Crystal  Symmetry  System  Functional  Result  experiment
Hf$_4$N$_8$SnZr  Amm2  +1.2% axial strain in the [010] direction  r²SCAN  unit-cell edge length a 10.49 angstrom; b-axis length 3.138 angstrom; length of lattice vector c 10.30 angstrom; density 10.15 g/cm³; mean nearest-neighbour (NN) spacing 2.154 angstrom; distance from tin to the closest atom in its first coordination shell 2.149 angstrom  -
AgF$_6$FeSr  P$\bar{3}$1c  -  PBE+U  unit-cell edge length a 5.814 angstrom; length of lattice vector c 10.06 angstrom  -
Co$_2$GaHf$_2$InIr$_2$  P$\bar{4}$m2  (001) plane strained biaxially by -2%  r²SCAN  unit-cell edge length a 4.482 angstrom; length of lattice vector c 6.038 angstrom; density 14.29 g/cm³; mean nearest-neighbour (NN) spacing 2.673 angstrom; distance from iridium to the closest atom in its first coordination shell 2.687 angstrom; largest Ir–ligand distance in the first coordination shell 3.171 angstrom  -
Mg$_2$Pt$_3$Sc$_2$  R$\bar{3}$m  -  r²SCAN  unit-cell edge length a 4.578 angstrom; length of lattice vector c 21.45 angstrom; density 9.258 g/cm³; mean nearest-neighbour (NN) spacing 2.699 angstrom; distance from platinum to the closest atom in its first coordination shell 2.668 angstrom; largest Pt–ligand distance in the first coordination shell 3.137 angstrom  -
MoO$_8$Ti$_2$Zr  P422  pressure: 1.5 GPa  r²SCAN  unit-cell edge length a 4.994 angstrom; length of lattice vector c 4.873 angstrom; density 5.615 g/cm³; mean nearest-neighbour (NN) spacing 1.934 angstrom; distance from oxygen to the closest atom in its first coordination shell 1.889 angstrom; largest O–ligand distance in the first coordination shell 1.889 angstrom  -
AlCo$_3$Mn$_2$  Cmmm  -  GGA-PBEsol  unit-cell edge length a 3.952 angstrom; b-axis length 11.87 angstrom; length of lattice vector c 2.842 angstrom; density 7.816 g/cm³; mean nearest-neighbour (NN) spacing 2.421 angstrom; distance from aluminum to the closest atom in its first coordination shell 2.434 angstrom  -
AsSbSeTe2  C2  -  GGA-PBEsol  unit-cell edge length a 10.28 angstrom; b-axis length 7.906 angstrom; length of lattice vector c 7.184 angstrom; density 6.256 g/cm³; mean nearest-neighbour (NN) spacing 2.619 angstrom; cell angle beta (conventional cell) 105.1 degrees  -
Mn$_3$Sn$_2$  Pnma  (001) plane strained biaxially by -0.75%  GGA-PBEsol  unit-cell edge length a 7.203 angstrom; b-axis length 5.237 angstrom; length of lattice vector c 8.296 angstrom; density 8.539 g/cm³; mean nearest-neighbour (NN) spacing 2.552 angstrom; distance from tin to the closest atom in its first coordination shell 2.572 angstrom  Mn3Sn2 (Pnma): a = 7.555, b = 5.499, c = 8.584 Å (X-ray powder diffraction, on the paper's own axes)
InNi$_2$Pd  P4/mmm  (001) plane strained biaxially by -1%  r²SCAN  unit-cell edge length a 3.806 angstrom; length of lattice vector c 3.811 angstrom; density 10.19 g/cm³; mean nearest-neighbour (NN) spacing 2.691 angstrom; distance from indium to the closest atom in its first coordination shell 2.691 angstrom; largest In–ligand distance in the first coordination shell 2.693 angstrom  -
Co21NiPt2  Immm  -  GGA-PBEsol  unit-cell edge length a 4.979 angstrom; b-axis length 7.023 angstrom; length of lattice vector c 14.94 angstrom; density 10.72 g/cm³; mean nearest-neighbour (NN) spacing 2.458 angstrom; distance from nickel to the closest atom in its first coordination shell 2.432 angstrom  -
SnV  P6/mmm  -  r²SCAN  unit-cell edge length a 5.439 angstrom; length of lattice vector c 4.623 angstrom; density 7.136 g/cm³; mean nearest-neighbour (NN) spacing 2.744 angstrom; distance from vanadium to the closest atom in its first coordination shell 2.720 angstrom; largest V–ligand distance in the first coordination shell 2.794 angstrom  -
AuCdF$_5$  P$\bar{1}$  (001) plane strained biaxially by -2.25%  HSE  unit-cell edge length a 4.109 angstrom; b-axis length 5.169 angstrom; length of lattice vector c 5.993 angstrom; density 5.615 g/cm³; mean nearest-neighbour (NN) spacing 1.957 angstrom; distance from gold to the closest atom in its first coordination shell 1.916 angstrom  -